DFT results

tetragonal Sr2MgWO6 [I4/m] was studied in DFT-LDA, where its computed VBM–CBM gap equals 3.02 eV. Measurements on it find an optical gap of 3.6 eV (onset of absorption, approximate).
trigonal HfZrS3Se [P3m1] (+3.6% biaxial strain in the (0001) plane, other dimensions held) was studied in DFT-LDA, where its computed VBM–CBM gap equals 0.74 eV.
tetragonal Mn2Al2PbSn [P4mm] was studied in MS2, where its computed VBM–CBM gap equals 0.00 eV.
Within GW (G0W0 from PBE), In2GaYN4 [Pm] (-1% uniaxial strain along [001]) is found to have a computed VBM–CBM gap of 1.18 eV.
Within DFT-LDA, hexagonal SiC [P-6m2] (+2.4% biaxial strain in the (0001) plane) is found to have a computed VBM–CBM gap of 1.11 eV. In the lab, unstrained SiC (4H polytype, P63mc) shows a band gap of 3.26 eV.
tetragonal CdTeMoO6 [P-42_1m] was studied in GLLB-SC, where its computed VBM–CBM gap equals 4.72 eV. Experimentally, it has a band gap of 3.59 eV (tetragonal).
Within r2SCAN+rVV10, orthorhombic ScOH [Fddd] (on the lattice of InOH) is found to have a computed VBM–CBM gap of 2.16 eV.
trigonal InGa3As2Sb2 [P3m1] (+2.4% biaxial strain in the (0001) plane, other dimensions held) was studied in HSEsol, where its computed VBM–CBM gap equals 0.00 eV.
Heusler LaAu2In [Fm-3m] was studied in r2SCAN+rVV10, where its computed VBM–CBM gap equals 0.00 eV.
trigonal ordered WS1.5Se0.5 [P3m1] was studied in HSE06@PBE, where its computed VBM–CBM gap equals 1.28 eV.
Within HSE, a freestanding sheet of MoS3 (+1.5% uniaxial strain along a shortest lattice vector) (remark: doubtful: the cells may differ in a second way, such as a distortion that only some of them made, so their differences needn't come from the stated change) is found to have a computed VBM–CBM gap of 1.92 eV.
beta-SnS [Cmcm] (+2.4% uniaxial strain along [001]) was studied in DFT-LDA, where its computed VBM–CBM gap equals 0.34 eV. As measured, unstrained SnS (phase not stated) has a band gap of 1.1 eV (indirect, bulk).
Within HSE, InGaTe2 [I4/mcm] is found to have a computed VBM–CBM gap of 0.00 eV.
Within HSE06@PBE, monoclinic ordered Cd0.5Zn0.5S [Cm] is found to have a computed VBM–CBM gap of 2.54 eV.
Within HSE06@PBE, monoclinic In3Al2GaP3As3 [Cm] (-2% uniaxial strain along [001]) is found to have a computed VBM–CBM gap of 1.78 eV.
Within HSE06@PBE, Cd4SSe2Te [Pm] (+2% biaxial strain in the (001) plane) is found to have a computed VBM–CBM gap of 1.02 eV.
Within r2SCANh, monoclinic Sr2SeSO6 [Pm] is found to have a computed VBM–CBM gap of 5.01 eV.
Within PBE0@PBE, triclinic Cd4Si3GeN8 [P1] (on the lattice of Zn4Si3GeN8) is found to have a computed VBM–CBM gap of 4.22 eV.
hexagonal SiO2 [P6_322] (-0.75% biaxial strain in the (11-20) plane) was studied in r²SCAN, where its computed VBM–CBM gap equals 6.19 eV. When unstrained SiO2 (phase not stated) is measured, the band gap is 9.0 eV (300 K).
monoclinic ordered GaP0.5As0.5 [Cm] (+1.5% uniaxial strain along [100]) was studied in HSE06@PBE, where its computed VBM–CBM gap equals 1.73 eV. In experiments on unstrained GaP0.5As0.5 (alloy, F-43m), the band gap is 2.0 eV (300 K).
Within GW (G0W0 from PBE), hexagonal Y2InGaO6 [P-6m2] is found to have a computed VBM–CBM gap of 3.82 eV.
Within DFT-LDA, hexagonal MoSSe [P-6m2] (P-6m2 order with 30% unlike pairs) is found to have a computed VBM–CBM gap of 0.64 eV. Measurements on MoSSe (Janus 1H monolayer, P3m1) find an optical gap of 1.75 eV (monolayer, 77 K, photoluminescence).
A freestanding sheet of ordered InCl0.5Br0.5 (+2% biaxial strain in its plane) was studied in HSE06@PBE, where its computed VBM–CBM gap equals 3.10 eV.
Within GGA-PBEsol, cubic FePt [Pm-3m] (on the lattice of FeNi) is found to have a computed VBM–CBM gap of 0.00 eV. As measured, unstrained FePt (P4/mmm) has a band gap of 0 eV (metallic, no gap).
Within GW (G0W0 from PBE), monoclinic InS [C2/m] is found to have a computed VBM–CBM gap of 1.36 eV. In experiments on InS (Pnnm), the band gap is 1.9 eV (single crystal, 300 K, optical measurements).
Within GLLB-SC, orthorhombic Mg3PAs [Cmme] (-2% biaxial strain in the (100) plane) is found to have a computed VBM–CBM gap of 1.80 eV.
Within HSE06@PBE, a freestanding sheet of CdSn3O4 (on the lattice of PbSn3O4) is found to have a computed VBM–CBM gap of 2.51 eV.
orthorhombic Zr2HfTaGe4 [Pmmm] was studied in GGA-PBE, where its computed VBM–CBM gap equals 0.00 eV.
Within HSE, orthorhombic PbBr2 [Cmce] (+1% biaxial strain in the (001) plane, other dimensions held) is found to have a computed VBM–CBM gap of 3.21 eV. Experiment gives unstrained PbBr2 (Pnma) an optical gap of 3.93 eV (8 K, two-photon excitation spectroscopy).
rhombohedral ordered Ga0.5Al0.5Sb [R3m] (+1.12% shear strain between [1-100] and [11-20]) was studied in PBE0@PBE, where its computed VBM–CBM gap equals 1.47 eV.
A freestanding sheet of AlSb was studied in MS2, where its computed VBM–CBM gap equals 0.00 eV.
monoclinic ordered Hf0.5Zr0.5O2 [P2_1/c] (+3% biaxial strain in the (001) plane, other dimensions held) was studied in GGA-PBE, where its computed VBM–CBM gap equals 3.54 eV.